DFT results

Task: estimate the PET-OMAD-S (machine-learned potential) result for TaRuCoAl (P4mm, tetragonal) (-0.75% biaxial strain in the (001) plane) (remark: without LO-TO splitting).
Answer: highest-frequency Γ mode without LO–TO splitting 379 1/cm

Q: What does DFT (r2SCAN) give for V2H (C222) (-2.4% biaxial strain in the (100) plane)?
A: The average volume per atom is 9.5 Å³ per atom.

Task: estimate the DFT (r2SCAN) result for Mg2CdZnO4 (Pm) (+1.6% biaxial strain in the (001) plane).
Answer: calculated energy gap 1.59 eV

Task: estimate the DFT (PBE) result for SrHfO$_3$ (Imma, orthorhombic).
Answer: a 5.846 Å, unit cell dimension b 8.209 Å, cell length c 5.853 Å, ρ 7.428 g/cm3, average nearest-neighbor distance 2.184 Å and shortest O–X distance (X in the first shell) 2.097 Å
As measured, SrHfO3 (orthorhombic perovskite, Pnma) has a density of 7.6 g/cm³.

Q: What does PW91 give for MnVO$_4$ (Cmmm, orthorhombic)?
A: The calculated energy gap is 0.00 eV.

Q: What does PET-OMAD-S+D3(BJ) (machine-learned potential) give for In3GaTe4 (P3m1)?
A: The average volume per atom is 31.6 Å³ per atom.

Task: estimate the DFT (r2SCAN) result for ZrTaCSi (R3m, rhombohedral).
Answer: average volume per atom 15.0 Å³ per atom

Task: estimate the WC result for cubic Nb$_3$Sn.
Answer: electronic density of states near the Fermi level (within about 0.2 eV) 1.450 states/eV per atom

Task: estimate the PET-OMAD-S (machine-learned potential) result for Ta$_3$Al$_5$ (P4/mmm, tetragonal).
Answer: softest optical mode frequency at q = 0 (negative if unstable) 88.30 1/cm

Q: What does AM05 give for In2GaAl2P5 (Cm) (remark: doubtful)?
A: The average electron effective mass is 0.37 m_e.

Q: What does MACE-MPA-0 (machine-learned potential) give for ordered Mg$_{0.5}$Zn$_{0.5}$ZrO$_3$ (Cm, monoclinic) (remark: without LO-TO splitting)?
A: The highest-frequency Γ mode without LO–TO splitting is 634 1/cm.

Task: estimate the MACE-MPA-0 (machine-learned potential) result for In$_5$GaPAs$_5$ (Cm, monoclinic).
Answer: G$_H$ 24.21 GPa, Hill Young's modulus E$_H$ 63.38 GPa, Poisson's ratio (Hill) 0.309, hardness (Vickers, empirical estimate) 3.656 GPa, polycrystalline longitudinal sound velocity 4.123 km s⁻¹ and v$_t$ (polycrystal) 2.168 km s⁻¹

Q: What does DFT (PBEsol) give for ordered Ta$_{0.5}$Nb$_{0.5}$MoCo$_4$ (P3m1, trigonal) (-1% uniaxial strain along [1-100])?
A: The average volume per atom is 11.8 Å³ per atom.

Q: What does DFT (r2SCAN) give for AuCd2 (Fm-3m)?
A: The electronic density of states near the Fermi level (within about 0.2 eV) is 0.386 states/eV per atom and the Fermi-surface average of v$_F$ is 11.49 10⁵ m/s.

Q: What does SevenNet-l3i5 (machine-learned potential) give for CdAl$_2$O$_4$ (Imma, orthorhombic) (remark: without LO-TO splitting)?
A: The highest-frequency Γ mode without LO–TO splitting is 700 1/cm.

Task: estimate the DFT (PBEsol) result for InGaAlAs$_3$ (P3m1, trigonal) (on the lattice of InGaAlP3).
Answer: softest optical mode frequency at q = 0 (negative if unstable) 29.76 1/cm

Q: What does HSEsol give for LiCoOSe (R3m, rhombohedral) (at 6 GPa)?
A: The calculated minimum direct energy gap is 3.162 eV.

Q: What does DFT (PBEsol) give for ZnTlGe (P6$_3$mc, hexagonal)?
A: The electronic density of states near the Fermi level (within about 0.2 eV) is 0.419 states/eV per atom.

Q: What does rev-vdW-DF2 give for TaMoSe$_3$Te (P3m1, trigonal) (-1% uniaxial strain along [1-100])?
A: The average volume per atom is 22.4 Å³ per atom.

Q: What does DFT-LDA give for Bi$_2$Mn$_2$O$_3$Se$_2$ (I4/mmm, tetragonal) (remark: not the ground state)?
A: The magnetic moment is 0.92 μB per atom.

Task: estimate the r²SCAN+D3(BJ) result for AsTe (F-43m).
Answer: E$_{form}$ 0.55 eV/atom

Q: What does RPBE give for WP (P63mc)?
A: The electronic density of states near the Fermi level (within about 0.2 eV) is 0.677 states/eV per atom.

Task: estimate the DFT (PBE) result for Sr$_2$TiSnO$_6$ (P4/m, tetragonal) (-0.75% biaxial strain in the (110) plane).
Answer: hole effective mass (harmonic mean over directions) 1.132 m_e, strain energy 1.654 meV per atom and average of the two in-plane principal stresses (tension taken as positive) -2.505 GPa

Task: estimate the GFN1-xTB (tight binding) result for Si5C3Ge2 (R3m) (+3% biaxial strain in the (0001) plane).
Answer: average volume per atom 16.0 Å³ per atom

Q: What does DFT (PBEsol) give for Ca3AlN3 (P4/mmm)?
A: The average volume per atom is 15.8 Å³ per atom.

Q: What does DFT (PBE) give for spinel ZnIn$_2$O$_4$ (-2.4% uniaxial strain along [001])?
A: The average volume per atom is 13.2 Å³ per atom.

Task: estimate the revPBE result for a freestanding sheet of V$_2$SbPSe$_6$ (remark: doubtful).
Answer: vacuum work function 4.93 eV

Q: What does CHGNet 0.3.0 (machine-learned potential) give for ordered Ta$_{0.5}$Nb$_{0.5}$SF$_2$ (P4/mmm, tetragonal) (-1% uniaxial strain along [100])?
A: The strain energy is 1.810 meV per atom and the axial stress under uniaxial loading (tensile positive) is -2.627 GPa.

Q: What does DFT (PBEsol) give for ordered Mg$_{0.5}$Cd$_{0.5}$SnO$_3$ (R3, rhombohedral) (-1% biaxial strain in the (0001) plane)?
A: The strain perpendicular to the (0001) plane is 0.923 %.

Task: estimate the PET-OMat-S (machine-learned potential) result for hexagonal BaVSe$_3$ (+1% biaxial strain in the (0001) plane).
Answer: average volume per atom 26.0 Å³ per atom
Experimentally, unstrained BaVSe3 (P63/mmc) has a volume of 24.87 Å³/atom (diffraction).

Task: estimate the DFT (PBE) result for cubic Fe$_3$O$_4$ (+2.4% biaxial strain in the (001) plane) (remark: not the ground state).
Answer: average volume per atom 11.2 Å³ per atom
Experiment gives unstrained Fe3O4 (Fd-3m) a volume of 10.54 Å³/atom (12 K, diffraction).

Task: estimate the DFT (PBE) result for Sr2BiNbO6 (I4/m) (at 7.5 GPa).
Answer: calculated minimum direct energy gap 1.967 eV